Computed values

With DFT (r2SCAN), we obtain for Y₂Au₄ZnIn in P4/mmm, #123 a color coordinate L* of 89, a color coordinate a* of -3, a b* (CIELAB color) of 19 and a CIELAB chroma C* of 20.
Calculations on YSc2Ni in Immm with DFT (r2SCAN) yield a first-neighbor distance r(Sc–Ni) of 2.65 Å and a first-neighbor distance r(Y–Ni) of 3.03 Å.
Calculations on C₁₈H₁₂CuN₆S₄ in P1̄, #2 with r2SCAN+rVV10 yield a first-neighbor distance r(N–H) of 1.02 Å, a first-neighbor distance r(C–H) of 1.08 Å, a first-neighbor distance r(C–N) of 1.16 Å, a C–C nearest-neighbor distance of 1.38 Å, a first-neighbor distance r(C–S) of 1.73 Å and a first-neighbor distance r(Cu–S) of 2.25 Å.
Calculations on Ca₃Ag₁₁ in Immm, #71 with DFT (r2SCAN) yield a density of states at the Fermi level of 0.32 per eV per atom.
Calculations on Nb2PdGa in P4/mmm with DFT (r2SCAN) yield an unscreened intraband plasma energy of 5.97 eV, a smallest principal Drude plasma energy ħω_p of 4.74 eV, a lowest volume plasmon energy Ep of 16.65 eV, a LSPR quality factor −ε′/ε″ (λ = 633 nm) of 0.46, a solar absorptance of an opaque sample of 34 % and a luminous transmittance of a 10 nm thick film of 24 %.
Calculations on Sc₆As₂Te₃S in C2/m, #12 with DFT (r2SCAN) yield an average net Bader charge per Sc atom of 1.59 e, an average net Bader charge per As atom of -1.90 e, an average net Bader charge per Te atom of -1.33 e and an average net Bader charge per S atom of -1.76 e.
Calculations on HfZrCuIn in P4mm, #99 with DFT (r2SCAN) yield a D(EF) with spin-orbit interaction of 0.61 per eV per atom.
With hybrid DFT (HSE06), we obtain for NbO₂F in Amm2, #38 a computed energy band gap of 3.17 eV. In experiments on NbO2F (alloy, Pm-3m), the band gap is 3.2 eV.
With r2SCAN+rVV10, we obtain for Rb₂LiSb in Cmcm, #63 a computed smallest direct gap including spin–orbit coupling (SOC) of 1.28 eV.
Calculations on Ba₄CaCl₁₀ in R3̄m, #166 with r2SCAN+rVV10 shifted to the HSE06 gap yield an E_onset (direct absorption, α = 1/μm) of 6.93 eV, a computed offset of the absorption onset above the band gap of 0.48 eV, an E_onset (direct absorption, α = 10/μm) of 7.33 eV, a direct absorption coefficient at 589 nm of 0.00 per μm and a photovoltaic efficiency limit of a 0.5 μm film from direct optical transitions of 0.0 %.
With DFT (r2SCAN), we obtain for Ti₃NiPt₂Ga₂Al in Amm2, #38 a plasma frequency of 2.63 eV, an rms electron group velocity at EF of 4.22 ×10⁵ m/s, a λ × ρ0 of 33.0 ×10⁻¹⁶ Ω m², a lowest plasma frequency ωp of 0.66 eV, a maximum plasma frequency of 4.46 eV and a ρλ product along the best axis of 11.8 ×10⁻¹⁶ Ω m².
Calculations on RbEu₂F₈ in C2/m, #12 with DFT (r2SCAN) yield a plasma frequency of 0.41 eV, an rms electron group velocity at EF of 0.30 ×10⁵ m/s, a λ × ρ0 of 98.1 ×10⁻¹⁶ Ω m², a lowest plasma frequency ωp of 0.06 eV, a maximum plasma frequency of 0.63 eV and a ρλ product along the best axis of 42.2 ×10⁻¹⁶ Ω m².